First-principles data

compound; space group; system; theory; remark; result; measured
La4Pt3Au; Pm-3m; neutral Au vacancy, 32-atom supercell, referenced to the pure elements; r2SCAN meta-GGA; -; ΔEf 1.53 eV; -
Ca3Ni2Ga3; P-1; neutral Ga-on-Ni antisite, 32-atom cell, from the pure elements; PET-OMat-S (machine-learned potential); -; ΔEf 0.11 eV; -
InGa6As3Sb4; Imm2; neutral As vacancy (site 1 of 3), 28-atom supercell, referenced to the pure elements; r2SCAN+D3(BJ)+SOC; doubtful: it includes the strain energy of another functional's geometry; ΔEf 3.10 eV; -
Ca5Zn4Ge; P4/mmm; -; PET-OMat-S (machine-learned potential); -; cell volume per atom 24.9 A^3/atom; -
TaWSe3Te; P-6m2; neutral Ta vacancy, 36-atom supercell, referenced to the pure elements; HSE06 hybrid DFT; doubtful: it includes the strain energy of another functional's geometry; ΔEf 3.29 eV; -
Co5Pd; P-3m1; -; DFT (PBEsol); -; "lattice parameter a 2.529 Å; unit cell dimension c 24.31 Å"; -
Pd2AgSn; P4/mmm; Zn substitutional on Pd, 1 out of 16; SCAN+rVV10; -; average DOS within approximately ±0.4 eV of the Fermi level 0.437 states/eV per atom; -
1T-niobium disulphide; P-3m1; -; TM; -; average DOS within approximately ±0.4 eV of the Fermi level 0.541 states/eV per atom; -
ZrTaC2; P4/nmm; (100) face, 8.0-Å-thick slab; r2SCAN+SOC; -; electron work function 3.42 eV; -
V3Te; Pm-3n; -; DFT (PBEsol); -; calculated bandgap 0.00 eV; -
Pb2SeTe; Pmn21; (100) face, 6.8-Å-thick slab; GW (G0W0@r2SCAN); -; calculated lowest direct band-gap energy E_dir 1.764 eV; bulk PbSe0.5Te0.5 (alloy, Fm-3m): band gap = 0.3 eV (300 K, optical gap)
CsCl-type LaIn; Pm-3m; neutral La vacancy, simulation box of 32 atoms; HISS; -; average DOS within approximately ±0.4 eV of the Fermi level 0.487 states/eV per atom; -
tantalum tetrachloride; C2/m; -; evGW@r2SCAN; -; "calculated width of the largest electronic gap close to EF 3.236 eV; calculated E_gap (HOMO-LUMO) 3.236 eV"; -
IrCoCuAl; F-43m; (110) face, 4.1-Å-thick slab; vdW-DF; -; "average DOS within approximately ±0.2 eV of the Fermi level 1.319 states/eV per atom; near-EF spin polarization -66.01 %; largest single-site spin moment (m_max) 1.632 Bohr magnetons"; -
MgCdSSe; Pmc21; (010) face, 21.5-Å-thick slab; HISS; -; calculated bandgap 3.09 eV; -
TaMo2Si2C5; P3m1; neutral C vacancy (site 4 of 5), 40-atom cell; r2SCAN meta-GGA; -; average DOS within approximately ±0.4 eV of the Fermi level 0.475 states/eV per atom; -